DFT results

| formula | symmetry | case | method | remark | result | experiment |
|---|---|---|---|---|---|---|
| Sn₅Ge₃Si₂ | Cm | - | PET-MAD-S 1.6 (machine-learned potential) | - | formation energy 0.09 eV per atom | - |
| Al₂CO | P6̄m2 | (112̄0) surface plane, 5.2 Å slab | DFT-PBE | - | ionization potential 4.83 eV | - |
| B2 NiAl | Pm-3m | (110) surface, 6.1 Å film | PW91 | doubtful: it includes the strain energy of another functional's geometry | surface energy 1.48 J/m² | - |
| wurtzite BP | P63mc | - | DFT (LDA) | - | calculated band gap 0.95 eV | BP (F-43m): band gap = 2.0 eV (300 K) |
| W₂NbTaSe₈ | Pmm2 | neutral oxygen interstitial (Oᵢ), 24-atom supercell, referenced to the pure elements | DFT-PBE | doubtful: it includes the strain energy of another functional's geometry | formation energy -0.84 eV | - |
| Ta₂ZrC₃ | P3̄m1 | (101̄0) surface plane, 5.6 Å slab | DFT-PBE | - | mean distance to the nearest neighbour 2.044 Å; distance between the film's outermost nuclei 4.338 Å; shortest distance between two atoms 1.986 Å | - |
| geikielite (TiMgO₃) | R3̄ | - | DFT-PBE | - | volume 10.6 Å³ per atom | volume = 10.25 Å³/atom (diffraction) |
| rock salt PbSe | Fm3̄m | - | DFT-PBE | doubtful: it includes the strain energy of another functional's geometry | formation energy -0.56 eV per atom | formation enthalpy = -102.9 kJ/mol (298 K) |
| Ta2WMoN4 | P-6m2 | - | DFT-PBE | - | density of states within about 0.4 eV of the Fermi level 0.318 states/eV per atom | - |
| alpha-PbF₂ | Pnma | (0 1 0) surface plane, 5.8 Å slab | DFT-PBEsol | - | ionization potential 6.13 eV | - |
| GaS | R-3m | sheet, 3 layers | HSE06@PBE | - | ionization potential 6.22 eV | GaS (P63/mmc): ionisation energy = 6.5 eV (ultraviolet photoemission in ultrahigh vacuum) |
| scheelite-type ZnCaF₄ | - | neutral missing calcium atom (v_{Ca}), 24 atoms/cell | DFT-PBE | - | mean outward shift of the defect site's first shell of neighbours 0.296 Å; largest shift of a host atom 0.562 Å | - |
| WNbSe₄ | Cm | nanosheet, 3-layer-thick film | PBE+D3(BJ) | - | work function 5.42 eV | - |
| Al₂Ga₂GeO₈ | C2/m | neutral germanium on the gallium site (Ge_{Ga}), 26-atom supercell, referenced to the pure elements | DFT-PBE | - | formation energy 2.42 eV | - |
| Li₃Sb | P6₃/mmc | (112̄0) surface plane, 4.6 Å slab | DFT (LDA) | - | mean distance to the nearest neighbour 2.630 Å; distance between the film's outermost nuclei 2.726 Å; shortest distance between two atoms 2.587 Å | - |
| GaIn₂P₃ | Imm2 | (1 0 0) surface plane, 8.0 Å slab | DFT (LDA) | - | surface energy 0.81 J/m² | - |